First-principles data

| formula | space group | system | functional | remark | volume [Å³/atom] | experimental value |
|---|---|---|---|---|---|---|
| ScZrRuFe | F-43m, no. 216 | -2.25% (001) biaxial strain | hybrid DFT (HSE06) | - | 15.5 | - |
| ordered Si0.3Ge0.7 | R3m, no. 160 | +1% (0001) biaxial strain | AM05 | - | 22.5 | - |
| orthorhombic Cu2ZnSiS4 | - | +2.25% strain applied along the [001] axis | PET-MAD-S 1.6 (machine-learned potential) | - | 18.1 | unstrained Cu2ZnSiS4 (Pmn21): volume = 18.26 Å³/atom (296 K, diffraction) |
| InAuAs2 | P2/m, no. 10 | - | BEEF-vdW | - | 24.4 | - |
| zinc-blende BeSe | F-43m | -0.5% biaxial strain in the (001) plane | DFT (PBEsol) | - | 16.8 | - |
| Cs2RbGaF6 | R-3, no. 148 | - | DFT (r2SCAN) | doubtful | 19.2 | - |
| Sr3CaMg2 | P4/mmm | - | AM05 | - | 39.6 | - |
| Sr2AgAuO4 | C2/m, no. 12 | - | MACE-MPA-0 (machine-learned potential) | - | 16.3 | - |
| ordered Ta0.5Nb0.5As2 | P1, no. 1 | - | DFT (r2SCAN) | - | 18.1 | - |
| ScLiO2 | R-3m, no. 166 | - | PET-OMat-S (machine-learned potential) | - | 12.8 | - |
| SiGe | R3m | - | MS1 | - | 21.3 | - |
| α-NaFeO2-type SrHfN2 | - | +1% (0001) biaxial strain | DFT (PBEsol) | - | 14.3 | - |
| ordered Ga0.25Al0.75Sb0.25As0.75 | Pmm2, no. 25 | - | PET-MAD-S 1.6 (machine-learned potential) | - | 24.4 | - |
| BaCu2 | Cmmm, no. 65 | - | DFT (r2SCAN) | - | 24.6 | - |
| Rb2NbF4 | I4/mmm, no. 139 | - | PET-MAD-S 1.6 (machine-learned potential) | - | 18.3 | - |
| MgYNO | Pmc2_1, no. 26 | - | DFT (PBEsol) | - | 14.2 | - |
| SrThBr6 | R-3, no. 148 | - | DFT (PBEsol) | - | 36.6 | - |
| CaLaPt4 | Immm, no. 71 | - | HISS | - | 22.3 | - |
| In5N3P2 | R3m, no. 160 | - | HISS | - | 18.7 | - |
| ZrNiCuAl | F-43m, no. 216 | -0.75% (001) biaxial strain | DFT (PBEsol) | - | 14.2 | - |
| AgBSe2 | Cc, no. 9 | - | DFT (r2SCAN) | - | 23.3 | - |
| BaSrLaRuO6 | R3, no. 146 | - | DFT (r2SCAN) | not the ground state | 15.3 | - |
| ordered Cd0.25Zn0.75Te | P3m1, no. 156 | - | Stillinger-Weber (force field) | - | 29.7 | - |
| Mg3Se2Te | Imm2 | - | DFT (r2SCAN) | - | 28.6 | - |
| NaTaSe2 | P-6m2, no. 187 | - | SCAN | - | 20.1 | - |
| ZrVC | Cmmm, no. 65 | - | DFT (PBEsol) | - | 13.6 | - |
| AlB2AsPSb | Cm, no. 8 | - | HISS | - | 17.2 | - |
| rock-salt InN | Fm-3m, no. 225 | - | LAK | - | 13.0 | InN (P63mc): volume = 15.39 Å³/atom (diffraction) |
| Na3MnH6 | R-3 | -2.4% biaxial strain in the (11-20) plane | DFT (PBEsol) | - | 10.2 | - |
| TiCo2Al3 | P4/mmm | - | DFT (PBEsol) | - | 12.7 | - |
| HfSe2 | P2_1/c, no. 14 | - | MACE-MPA-0 (machine-learned potential) | - | 23.0 | - |
| Cu2GaAsSe4 | I-42m | - | CAM-B3LYP | - | 23.7 | - |